DFT results

compound & symmetry & case & method & remark & computed band gap [eV] & lab value \\
\hline
r-BN & R3m & - & r2SCAN+rVV10 & - & 4.61 & optical gap = 5.95 eV (3-layer polytype, 8 K, micro-photoluminescence) \\
GaSeTeTl & P4/mbm & - & PBE & - & 0.57 & - \\
(0001)-oriented quartz-type GeO$_{2}$ surface & - & 9.6-Å-thick slab & HSE06@PBE & - & 5.10 & bulk GeO2 (hexagonal, quartz type, P3121): band gap = 6.6 eV \\
Mo$_{5}$W$_{2}$ & - & (001) slab, slab thickness ca. 10 Å, Miller indices {411} in the underlying cubic lattice, Nb substitution at the outermost Mo positions & PBE & - & 0.00 & - \\
N$_{2}$SiZn & R3m & - & PBE & - & 0.68 & - \\
NbS$_{4}$Se$_{4}$W$_{3}$ & R3m & nanosheet, 2 ML & PBE+D3(BJ) & - & 0.00 & - \\
(110)-oriented PbZn surface & Pm-3m & 12.9-Å-thick slab & r2SCAN & - & 0.00 & - \\
(110)-oriented CsCl-type AgLi surface & - & 11.1-Å-thick slab & PBEsol & - & 0.00 & - \\
ScAg2 & - & (100) film, about 7 Å thick, with Hg for the outermost Ag & HSE06 & - & 0.00 & - \\
(010)-oriented CdLa$_{2}$Si surface & Amm2 & 9.1-Å-thick slab & PBE+D3(BJ) & - & 0.00 & - \\
(11-20)-oriented CoCu surface & P-6m2 & 6.1-Å-thick slab & PW91 & - & 0.00 & - \\
(11-20)-oriented AuC$_{4}$IrRb$_{4}$ surface & P-3m1 & 8.3-Å-thick slab & HSE06@PBE & doubtful: the k-mesh, or the interpolation on it, may be too coarse & 0.83 & - \\